crystal; space group; theory; volume [Å³ per atom]; measured
rubidium samarium sulfide RbSmS2; R-3m; MACE-MPA-0 (machine-learned potential); 29.1; volume 28.34 Å³/atom (293 K, diffraction)